r2SCAN with spin–orbit coupling run on AgIn5Se8 (P-42m), electrons (remark: The undoped crystal's own electrons and holes change the coefficient by 10 μV/K or more up to 10¹⁸ per cm³ at 900 K, and the second set's often at heavier doping and lower temperature too. Those values hang on the gap, and on giving electrons and holes the same relaxation time. r2SCAN usually makes a gap too narrow. HSE06 gives these bands a gap of 1.19 eV) finished: maximum S²σ/τ at 300 K = 1.4 ×10¹⁰ W/(m K² s), maximum S²σ/τ at 600 K = 3.8 ×10¹⁰ W/(m K² s), maximum S²σ/τ at 900 K = 6.9 ×10¹⁰ W/(m K² s)
r2SCAN run on magnesium metavanadate (C2/c, #15) (remark: without LO-TO splitting) finished: highest Γ-point phonon frequency = 994 cm⁻¹; vs lab value: MgV2O6 (monoclinic brannerite-type, C2/m): highest zone-centre phonon = 922 cm⁻¹ (powder, 300 K, Raman)
r2SCAN run on Hf3Al2 (P42/mnm, #136) finished: vibrational free energy at 50 K = 33 meV per atom, vibrational free energy at 100 K = 28 meV per atom, vibrational free energy at 200 K = 8 meV per atom, vibrational free energy at 298 K = -23 meV per atom, vibrational free energy at 600 K = -159 meV per atom, vibrational free energy at 1000 K = -398 meV per atom
r2SCAN run on CaFe2O4-type BaLa2O4 finished: per-axis rms displacement of Ba atoms from equilibrium at 298 K = 0.095 Å, per-axis rms displacement of La atoms from equilibrium at 298 K = 0.076 Å, per-axis rms displacement of O atoms from equilibrium at 298 K = 0.104 Å
r2SCAN+rVV10 run on La3MnAlSe7 (P63, #173) (remark: without LO-TO splitting) finished: highest Γ-point phonon frequency = 393 cm⁻¹
r2SCAN run on L21 TmPd2Sn finished: intrinsic resistivity at 300 K = 52 μΩ·cm
r2SCAN+rVV10 and r2SCAN run on NbOCl3 (P-421m) finished: ν of the strongest IR band = 649 cm⁻¹, intensity of the strongest IR band = 3003 km/mol, total IR intensity = 3995 km/mol, maximum polar-mode LO frequency ωLO = 869 cm⁻¹
r2SCAN run on Na4Li5(BO3)3 (C2/c, #15) finished: average on-site force constant of Na = 56 N/m, average on-site force constant of Li = 90 N/m, average on-site force constant of B = 623 N/m, average on-site force constant of O = 300 N/m
r2SCAN run on SrAg2SnSe2S2 (C2, #5) finished: powder SHG coefficient = 9.83 pm/V, largest nonlinear optical coefficient d with fundamental and second harmonic polarised in the same direction = 16.0 pm/V, Miller's rule coefficient Δ = 0.046 pm/V
r2SCAN run on Ag6Mo2O7ClF3 (P3m1, #156) finished: ν of the strongest IR band = 788 cm⁻¹, intensity of the strongest IR band = 4837 km/mol, total IR intensity = 9266 km/mol, maximum polar-mode LO frequency ωLO = 854 cm⁻¹
r2SCAN run on 2H delafossite AuAlO2 finished: rms vibrational amplitude of gold in the c direction at 298 K = 0.059 Å, root-mean-square displacement of gold perpendicular to the c axis at 298 K = 0.069 Å, rms vibrational amplitude of aluminum in the c direction at 298 K = 0.065 Å, root-mean-square displacement of aluminum perpendicular to the c axis at 298 K = 0.057 Å, rms vibrational amplitude of oxygen in the c direction at 298 K = 0.063 Å, root-mean-square displacement of oxygen perpendicular to the c axis at 298 K = 0.065 Å
r2SCAN+rVV10 run on BaGa2SiSe6 (P1), at 600 K finished: κL = 0.51 W/m-K, isotopically pure κph = 0.52 W/m-K, polycrystalline lattice thermal conductivity (100 nm grain size) = 0.47 W/m-K, phonon thermal diffusivity Dph = 0.33 mm²/s, ρc_v = 1.55 MJ/(m³ K), anharmonic linewidth/frequency (heat-capacity-weighted, %) = 4.8
r2SCAN+U run on MnB2S4O16 (P21/c, #14) finished: per-axis rms displacement of Mn atoms from equilibrium at 298 K = 0.104 Å, per-axis rms displacement of B atoms from equilibrium at 298 K = 0.103 Å, per-axis rms displacement of S atoms from equilibrium at 298 K = 0.099 Å, per-axis rms displacement of O atoms from equilibrium at 298 K = 0.134 Å
r2SCAN run on BaHgO2 (R-3m, #166) finished: volume per atom = 24 A^3/atom; vs lab value: BaHgO2 (P6322): volume = 20.59 Å³/atom (diffraction)
r2SCAN+U run on CoGeTeO6 (P-31c, #163) finished: rms vibrational amplitude of oxygen in the c direction at 298 K = 0.074 Å, root-mean-square displacement of oxygen perpendicular to the c axis at 298 K = 0.069 Å
r2SCAN+rVV10 run on BeGeSb2 (I-42d), at 300 K finished: intragrain lattice thermal conductivity along a for a grain size of 100 nm = 10 W/m-K, lattice thermal conductivity κL of an individual 100 nm crystallite along the b axis = 10 W/m-K, c-axis κph within one 100 nm crystallite = 8.9 W/m-K
r2SCAN run on SrMnRhO6 (P312, #149) (remark: may be too low, without LO-TO splitting) finished: largest phonon frequency in the Brillouin zone = 679 cm⁻¹
HSE06 with spin–orbit coupling run on stannite-type Cu2CdSnTe4, free carriers (electrons) finished: maximum S²σ/τ at 300 K = 4.6 ×10¹⁰ W/(m K² s), maximum S²σ/τ at 600 K = 12 ×10¹⁰ W/(m K² s), maximum S²σ/τ at 900 K = 21 ×10¹⁰ W/(m K² s)
r2SCAN with spin–orbit coupling run on Bi2AsS2 (C2/m) (remark: The undoped crystal's own electrons and holes change the coefficient by 10 μV/K or more up to 10¹⁹ per cm³ at 300 K, up to 10¹⁹ at 600 K and up to 10²⁰ at 900 K, and the second set's often at heavier doping and lower temperature too. Those values, of which some even have their sign reversed, hang on the gap, and on giving electrons and holes the same relaxation time. r2SCAN usually makes a gap too narrow. HSE06 gives these bands a gap of 0.12 eV) finished: undoped electrical conductivity over relaxation time along the best-conducting direction at 300 K = 0.86 ×10¹⁸ per Ω m s, undoped electrical conductivity over relaxation time along the best-conducting direction at 600 K = 3.7 ×10¹⁸ per Ω m s, undoped electrical conductivity over relaxation time along the best-conducting direction at 900 K = 7.6 ×10¹⁸ per Ω m s, σ/τ (no doping, second principal direction, T = 300 K) = 0.54 ×10¹⁸ per Ω m s, σ/τ (no doping, second principal direction, T = 600 K) = 2.3 ×10¹⁸ per Ω m s, σ/τ (no doping, second principal direction, T = 900 K) = 4.5 ×10¹⁸ per Ω m s
HSE06 with spin–orbit coupling run on La3TiAs5 (P63/mcm, #193) finished: intrinsic Seebeck coefficient at 300 K = 9 μV/K, intrinsic Seebeck coefficient at 600 K = 18 μV/K, intrinsic Seebeck coefficient at 900 K = 24 μV/K
r2SCAN run on Ta3B2 (P4/mbm, #127) finished: ωp (E ∥ a) = 4.3 eV, ωp (E ∥ c) = 5.5 eV
HSE06 with spin–orbit coupling run on chalcostibite CuSbS2 (Pnma) finished: intrinsic carrier concentration at 900 K = 2.1e+16 cm⁻³
r2SCAN run on BaNiC2 (Amm2, #38), absolute temperature 600 K finished: κL along a = 4.2 W/m-K, κL,b = 5.8 W/m-K, LTC along the c-axis = 5.9 W/m-K
r2SCAN+U run on barium nickel pyrophosphate (P-1, #2), absolute temperature 300 K finished: 50% thermal conductivity accumulation frequency = 50 cm⁻¹, 90% thermal conductivity accumulation frequency = 176 cm⁻¹